DFT results

Hf3N4 (R-3m) | r²SCAN | average volume per atom 12.0 A^3/atom [experiment: Hf3N4 (I-43d): volume 10.75 Å³/atom (diffraction)]
CaHg₂Cd₂O₅HCl (R-3m) | HSE06+D3 | average volume per atom 16.0 A^3/atom
Nb3MnSb2 (P21/m) | r²SCAN | average volume per atom 19.6 A^3/atom
W4H(N2)(N3)23 (P1) | HSE06+D3 | average volume per atom 15.5 A^3/atom
AlMg₂CuSe₄ (I-42m) | r²SCANh | average volume per atom 23.8 A^3/atom
SnNi₂Te₂ (P6₃/mmc) | r²SCAN | average volume per atom 21.4 A^3/atom
EuZn7Ni8(CN)32 (C2) | r²SCAN | average volume per atom 17.0 A^3/atom
TlBi7Ga15IrO36 (P1) | r²SCANh | average volume per atom 12.9 A^3/atom
Ba₂CaB₂O₆ (C2/m) | r²SCAN | average volume per atom 13.9 A^3/atom [experiment: volume 13.76 Å³/atom (diffraction)]
MnCo3Al4 (R-3m) | r²SCAN | average volume per atom 12.1 A^3/atom
Tl2Ti2O5 (C2/m) | r²SCAN+U+rVV10 | average volume per atom 16.0 A^3/atom
SnBe₂SiP₄ (I-4) | r²SCAN | average volume per atom 18.2 A^3/atom
ErCu4Au (F-43m) | r²SCAN | average volume per atom 14.4 A^3/atom
In₂CuNaS₄ (I-42m) | r²SCAN+rVV10 | average volume per atom 23.3 A^3/atom
CdBiO₂Br (P2₁/m) | r²SCAN+D4 | average volume per atom 19.9 A^3/atom
WBS₃ (R3m) | HSE06+D3 | average volume per atom 15.3 A^3/atom
Zn3SbTe2 (Imm2) | r²SCAN+rVV10 | average volume per atom 27.8 A^3/atom
LaPd3O4 (Pm-3n) | r²SCAN | average volume per atom 12.9 A^3/atom
Al₂Th₃C (I4/mmm) | r²SCAN | average volume per atom 24.9 A^3/atom
Mg2Zr6N9 (Cmc21) | r²SCAN | average volume per atom 11.9 A^3/atom
Ti₂NF₂ MXene | r²SCAN | average volume per atom 11.2 A^3/atom
MoSr₂H₆ (R-3m) | HSE | average volume per atom 13.2 A^3/atom
Al₄Zr₁₆C₁₃S₇ (P3m1) | r²SCAN | average volume per atom 14.7 A^3/atom
BiCu3Se4 (I-42m) | r²SCAN | average volume per atom 23.4 A^3/atom